Calculated properties

With BLYP, we obtain for Ti$_{4}$CN$_{3}$ (Pm-3m, cubic) (at 7.5 GPa) a volume of 9.8 Å³ per atom.

Calculations on cadmium oxide (CdO) (P4$_{2}$/mnm, tetragonal) with PBE+D4 yield a volume of 17.4 Å³ per atom. Measurements on CdO (Fm-3m) find a volume of 12.95 Å³/atom (diffraction).

Calculations on ordered Si$_{1.5}$Ge$_{0.5}$C (P3m1, trigonal) (at 6 GPa) with PBEsol yield a volume of 12.5 Å³ per atom.

Calculations on ScCuOTe (Pmm2, orthorhombic) (under biaxial strain of +1% in the (001) plane) with PBE yield a volume of 18.8 Å³ per atom.

Calculations on MgPb4SSe4 (I4mm) (+2.4% biaxial strain in the (110) plane) with MACE-MPA-0 (machine-learned potential) yield a volume of 29.4 Å³ per atom.

Calculations on D022 titanium trialuminide (I4/mmm, tetragonal) with PW91 yield a volume of 16.0 Å³ per atom.

Calculations on HfTi$_{2}$N$_{3}$ (C2/m, monoclinic) (Immm ordering) with PET-OMat-S (machine-learned potential) yield a volume of 10.4 Å³ per atom.

With MEAM (force field), we obtain for Co$_{3}$Cu$_{2}$ (P-3m1, trigonal) (+1.2% [0001] uniaxial strain) a volume of 11.4 Å³ per atom.

Calculations on Mg$_{3}$SbBi (P3m1, trigonal) (under biaxial strain of -1.6% in the (0001) plane) with PBE yield a volume of 27.4 Å³ per atom.

Calculations on GeSi$_{2}$O$_{6}$ (C222, orthorhombic) with rigid-ion Morse (force field) yield a volume of 14.9 Å³ per atom.

With r²SCAN, we obtain for Pd$_{4}$Al$_{3}$Ge (R3, rhombohedral) a volume of 14.6 Å³ per atom.

With GFN1-xTB (tight binding), we obtain for gallium phosphide (GaP) (P6$_{3}$/mmc, hexagonal) (remark: doubtful: it relaxed to a cell whose proportions differ from the given one's by over 8%) a volume of 30.7 Å³ per atom. Experimentally, GaP (F-43m) has a volume of 20.24 Å³/atom (diffraction).

With EAM (force field), we obtain for Fe$_{2}$CoCu (P2/m, monoclinic) a volume of 11.6 Å³ per atom.

With PBE+U, we obtain for LiNiSbO4 (Imma, #74) a volume of 11.5 Å³ per atom.

With MACE-MPA-0 (machine-learned potential), we obtain for manganese monosilicide (MnSi) (Pm-3m, cubic) a volume of 10.6 Å³ per atom. Experimentally, MnSi (P213) has a volume of 11.82 Å³/atom (diffraction).

With PBE, we obtain for BiSi2NbO8 (I-4m2) (+2.25% uniaxial strain along [001]) a volume of 11.9 Å³ per atom.